According to optB88-vdW, Sc5BiSe4 (Immm) (-1% biaxial strain in the (001) plane) has a density of states within about 0.2 eV of the Fermi level of 0.588 states/eV per atom.

According to MVS, S1 Ti1 (P6̄m2) (+2.4% biaxial strain parallel to (112̄0), zero out-of-plane strain) has a density of states within about 0.2 eV of the Fermi level of 0.160 states/eV per atom and a mean Fermi velocity of 2.323 10⁵ m/s.

According to DFT-PBEsol, CoRu2Ni (P4/mmm) has a density of states within about 0.2 eV of the Fermi level of 1.330 states/eV per atom, a mean Fermi velocity of 3.297 10⁵ m/s, a spin polarisation near the Fermi level of -10.97 %, a largest spin moment on one atom of 0.816 μB and an orbital moment of the most magnetic element of 0.029 μB.

According to hybrid DFT (HSE06), γ′-Ni₃Al (+2% biaxial strain parallel to (001), zero out-of-plane strain) has a density of states within about 0.2 eV of the Fermi level of 0.232 states/eV per atom, a spin polarisation near the Fermi level of 21.08 % and a largest spin moment on one atom of 0.589 μB. When unstrained Ni3Al (cubic Cu3Au type (L1_2), Pm-3m) is measured, the ordered moment is 0.075 μB (for Ni, magnetisation).

According to DFT-PBEsol, Al1 Ca4 Cd1 Pt4 (Pmmm) (remark: doubtful) has a density of states within about 0.2 eV of the Fermi level of 0.356 states/eV per atom.

At the DFT (r2SCAN) level, PuRh3 (Pm-3m) (+1% biaxial strain in the (110) plane) shows a density of states within about 0.2 eV of the Fermi level of 2.554 states/eV per atom, a mean Fermi velocity of 1.683 10⁵ m/s, an energy relative to the unstrained cell of 3.226 meV/atom and a mean in-plane stress, positive in tension of 3.190 GPa.

At the BEEF-vdW level, Hf3 In3 Ir1 Pd1 (P6̄) (-2% equibiaxial strain in (112̄0)) shows a density of states within about 0.2 eV of the Fermi level of 0.446 states/eV per atom.

At the DFT (r2SCAN) level, Ga3 Ni2 Y2 (C2/m) shows a density of states within about 0.2 eV of the Fermi level of 0.683 states/eV per atom.

According to SOGGA11, Cu4 Ge1 Zn1 (P1̄) has a density of states within about 0.2 eV of the Fermi level of 0.274 states/eV per atom.

At the DFT-PBEsol level, Co1 Fe2 Ni1 (P4/mmm) (-3% equibiaxial strain in (110)) shows a density of states within about 0.2 eV of the Fermi level of 1.091 states/eV per atom, a mean Fermi velocity of 2.494 10⁵ m/s, a spin polarisation near the Fermi level of -73.13 %, a largest spin moment on one atom of 2.608 μB and a mean in-plane stress, positive in tension of -15.02 GPa.

At the DFT-PBEsol level, Mg1 Pt8 (I4/mmm) shows a density of states within about 0.2 eV of the Fermi level of 0.956 states/eV per atom.

According to DFT (r2SCAN), Hg2 Pb2 Se5 Sn1 (I4/mmm) (at a pressure of 4 GPa) has a density of states within about 0.2 eV of the Fermi level of 0.196 states/eV per atom.

According to DFT-PBEsol, Co1 Ni3 Pt4 (I4/mmm) (at a pressure of 1.5 GPa) has a density of states within about 0.2 eV of the Fermi level of 1.405 states/eV per atom, a spin polarisation near the Fermi level of -57.05 %, a largest spin moment on one atom of 1.890 μB, a magnetocrystalline anisotropy (positive for an easy axis) of 0.635 meV/atom, a magnetocrystalline anisotropy per volume (positive for an easy axis) of 7.954 MJ/m³ and an orbital moment of the most magnetic element of 0.080 μB.

According to mBEEF, PtAg (Pm-3m) has a density of states within about 0.2 eV of the Fermi level of 1.176 states/eV per atom and a mean Fermi velocity of 3.257 10⁵ m/s.

According to DFT (r2SCAN), Ag2 Pb2 Y1 (I4/mmm) has a density of states within about 0.2 eV of the Fermi level of 0.309 states/eV per atom, a shear modulus (Hill average) of 11.82 GPa, a Young's modulus (Hill average) of 33.37 GPa, an elastic constant C11 of 74.57 GPa, an elastic constant C12 of 55.67 GPa and an elastic constant C13 of 54.43 GPa.

According to DFT (r2SCAN), Cu1 Ni4 Rh5 (P4/mmm) (lattice parameters set to Ni₄Pt₅Cu values) (remark: doubtful: a missing or small moment may come from starting with too little spin, or none) has a density of states within about 0.2 eV of the Fermi level of 1.552 states/eV per atom.